Calculated properties

Compound	Symmetry	Case	Method	Remark	Result	experimental value
CrO₆RbV	#74	at a pressure of 6 GPa	PET-OMat-S (machine-learned potential)	-	cell volume per atom 12.9 Å^3/atom	-
Zr$_{2}$S$_{2}$SeTe	-	isolated sheet, constrained to the Mo$_{2}$S$_{2}$SeTe lattice	LDA	-	DOS near E$_{F}$ (about ±0.2 eV) 0.810 states/eV per atom	-
CsCl-type FeRh	-	-	MACE-MPA-0 (machine-learned potential)	-	cell volume per atom 13.7 Å^3/atom	volume 13.41 Å³/atom (diffraction)
SrAl$_{2}$TiO$_{6}$	R32, rhombohedral	-	PBEsol	-	cell volume per atom 10.0 Å^3/atom	-
SrAg$_{2}$Si$_{2}$	I4/mmm, tetragonal	biaxially strained by +2% in the (001) plane	RPBE	-	DOS near E$_{F}$ (about ±0.2 eV) 0.316 states/eV per atom	-
TlInSe$_{3}$	R3m, rhombohedral	-	LDA	without LO-TO splitting	highest Γ-point phonon frequency 173 cm-1	-
anatase TiO2	I41/amd	+1.6% biaxial strain in the (100) plane	GFN1-xTB (tight binding)	doubtful	reciprocal of the direction-averaged inverse hole effective mass 1.138 m₀	unstrained TiO2 (anatase, I41/amd): hole mass 0.8 m_e
NbWTe₄	-	two-dimensional crystal, biaxially strained in plane by +1%	PET-OMat-S (machine-learned potential)	-	lowest Γ-point phonon frequency excluding acoustic modes (imaginary reported as negative) 61.34 cm-1	-
ordered ZnSe$_{0.5}$Te$_{0.5}$	P$\bar{4}$m2, tetragonal	-	PBE	-	cell volume per atom 26.5 Å^3/atom	-
Na$_{2}$MnO$_{3}$	C2/m, monoclinic	-	r2SCAN	not the ground state	cell volume per atom 10.2 Å^3/atom	-
VMoNiGa$_{2}$	Cmce, orthorhombic	-	PBE	-	cell parameter a 5.382 Å; unit-cell parameter b 20.82 Å; lattice constant c 5.171 Å	-
ZrTiSiGe	Pmm2	-	PBE	doubtful: it includes the strain energy of another functional's geometry	E$_{form}$ -0.51 eV per atom	-
Ta4C3	R3m	-	PBEsol	-	density ρ 14.85 g/cm^3; mean nearest-neighbour distance 2.185 Å; cell parameter a 3.105 Å; lattice constant c 30.51 Å; avg. 1NN shell distance (Ta site) 2.204 Å	-
hcp Rh	P6$_{3}$/mmc, hexagonal	under 6 GPa pressure	PBEsol	-	DOS near E$_{F}$ (about ±0.2 eV) 1.561 states/eV per atom; mean Fermi speed 4.018 10⁵ m/s	-
ordered Ge$_{1.5}$Si$_{1.5}$N$_{4}$	P31c, trigonal	-	PBEsol	-	average electron effective mass 0.37 m₀	-
VSnSe$_{4}$	P$\bar{3}$m1, trigonal	AFM, alternating (10$\bar{1}$0) planes	PBE+D3(BJ)	-	magnetization M 0.00 Bohr magnetons per atom	-
NaTaS$_{3}$	R3m, rhombohedral	under 2 GPa pressure	AM05	-	cell volume per atom 21.7 Å^3/atom	-
ZrNCl	-	isolated sheet, uniaxially strained in-plane by -1.5%, normal to a shortest lattice vector	LDA	-	strain energy 1.747 meV/atom; uniaxial stress (tension positive) -2.042 N/m	-
ordered Cs$_{0.5}$Rb$_{0.5}$Br	R$\bar{3}$m, rhombohedral	-	WC	-	computed bandgap energy 4.20 eV	-
Ni$_{3}$B	Pnma, orthorhombic	-	LDA	-	DOS near E$_{F}$ (about ±0.4 eV) 0.879 states/eV per atom	-
MgGeO2	Cmc21	+0.75% uniaxial strain along [010]	LDA	-	reciprocal of the direction-averaged inverse hole effective mass 0.975 m₀	-
fluorite-type Al$_{2}$Cu	-	under 20 GPa pressure	PBEsol	-	DOS near E$_{F}$ (about ±0.2 eV) 0.260 states/eV per atom; mean Fermi speed 11.62 10⁵ m/s	-
CuAuSn$_{8}$	C222, orthorhombic	-	PBEsol	-	cell volume per atom 24.5 Å^3/atom	-
Ti$_{4}$InAlN$_{2}$	P$\bar{6}$m2, hexagonal	biaxially strained by -2.4% in the (11$\bar{2}$0) plane	PBEsol	-	strain perpendicular to the (11$\bar{2}$0) plane 1.633 %	-
HfTiSi4	F222	-	PBE	-	cell volume per atom 15.3 Å^3/atom	-
BaCaNb$_{2}$O$_{6}$	P4/mmm, tetragonal	-	PBEsol	-	cell volume per atom 13.1 Å^3/atom	-
Pd2Pt3	I4/mmm	-	EAM (force field)	-	Hill shear modulus 62.90 GPa; Young's modulus (Voigt–Reuss–Hill average) 174.5 GPa; C$_{11}$ 353.7 GPa; C$_{12}$ 192.8 GPa; C$_{13}$ 228.2 GPa; C$_{33}$ 310.2 GPa	-
Si	C2/m, monoclinic	(001) in-plane biaxial strain of +1.6%, no out-of-plane cell relaxation	PBE	without LO-TO splitting	highest Γ-point phonon frequency 512 cm-1	unstrained Si (diamond, Fd-3m): highest zone-centre phonon 520.2 cm⁻¹ (single crystal, 298 K, Raman scattering)
HfZrO4	-	sheet, +2% uniaxial strain in its plane, at right angles to a shortest lattice vector	HSE06@PBE	-	E$_{vac}$ − E$_{VBM}$ 8.97 eV	-
demicheleite-(Br) (BiSBr)	Pnma, orthorhombic	biaxially strained by -4.5% in the (100) plane	PBE+D3	-	cell volume per atom 26.6 Å^3/atom	unstrained BiSBr (Pnma): volume 26.00 Å³/atom (diffraction)
Sc$_{2}$InAlN$_{4}$	C2/m, monoclinic	uniaxial strain ε = +1.6% along [100]	PET-OMat-S (machine-learned potential)	-	lowest Γ-point phonon frequency excluding acoustic modes (imaginary reported as negative) 132.8 cm-1	-
NbN	Fm$\bar{3}$m, cubic	under 10 GPa pressure	PBE	-	cell volume per atom 10.5 Å^3/atom	NbN (Fm-3m) at ambient pressure: volume 10.47 Å³/atom (diffraction)